First-principles data

formula  space group  case  theory  remark  result  experiment
AgAl  P-6m2  +0.8% biaxial strain in the (0001) plane  DFT (PBEsol)  without LO-TO splitting  highest zone-center phonon 262 cm⁻¹  -
Rh$_4$CuZnO$_8$  F$\bar{4}$3m, cubic  ε$_{biax}$ = -3.6% in the (111) plane  DFT (PBE)  doubtful  mean in-plane stress, positive in tension -7.831 GPa  -
SnHfS$_4$  P$\bar{3}$m1, trigonal  -  r2SCAN meta-GGA  doubtful: it includes the strain energy of another functional's geometry  formation energy -1.16 eV per atom  -
Mn3FeNi4  Cmmm  -  DFT (PBE)  -  formation energy -0.01 eV per atom  -
HfNb5N6  P-6m2  -  DFT (PBEsol)  -  volume 10.6 Å³ per atom  -
Mg$_3$Na$_2$Te$_4$  P$\bar{4}$3m, cubic  -  AM05  without LO-TO splitting  highest zone-center phonon 282 cm⁻¹  -
aluminum tantalate  I$\bar{4}$m2, tetragonal  -  DFT-LDA  -  volume 11.2 Å³ per atom  AlTaO4 (C2/m): volume 11.73 Å³/atom (diffraction)
LiC  Immm, orthorhombic  -2.25% (100) biaxial strain, out-of-plane dimension fixed  DFT-LDA  doubtful  hole mass (harmonic mean over directions) 1.718 m_e  -
Al$_3$As$_2$Sb  Cm, monoclinic  -  SevenNet-0 (machine-learned potential)  -  lowest optical phonon at the zone centre (negative if imaginary) 57.05 cm⁻¹  -
Ga$_3$P$_2$As  Imm2, orthorhombic  -  r2SCAN meta-GGA  -  shear modulus (Hill average) 54.39 GPa; Young's modulus (Hill average) 133.8 GPa; Poisson's ratio (Hill average) 0.230; Vickers hardness (empirical estimate) 8.213 GPa; longitudinal speed of sound in a polycrystal 5.835 km/s  -
GaAl$_3$P$_4$  P$\bar{4}$3m, cubic  ε$_{biax}$ = -1.6% in the (111) plane  DFT (PBE)  -  electron effective mass 0.42 electron masses  -
MoW$_3$Se$_4$Te$_4$  Pmm2, orthorhombic  uniaxial strain ∥ [001]: -1%  PET-OMat-S+D3(BJ) (machine-learned potential)  -  volume 22.4 Å³ per atom  -
NiCdO$_2$  Fd$\bar{3}$m, cubic  -  DFT (PBE)  -  volume 11.4 Å³ per atom  -
KBe2BO3F2  R-3c  +2.4% uniaxial strain along [0001]  PET-OMat-S (machine-learned potential)  -  volume 12.7 Å³ per atom  unstrained KBe2BO3F2 (R-3c): volume 11.77 Å³/atom (298 K, diffraction)
zinc silicon nitride  R3m, rhombohedral  -  PET-OMAD-S (machine-learned potential)  without LO-TO splitting  highest zone-center phonon 1004 cm⁻¹  -
Bi$_2$BaTe$_4$  -  sheet  HSE03  -  electron affinity 4.46 eV  -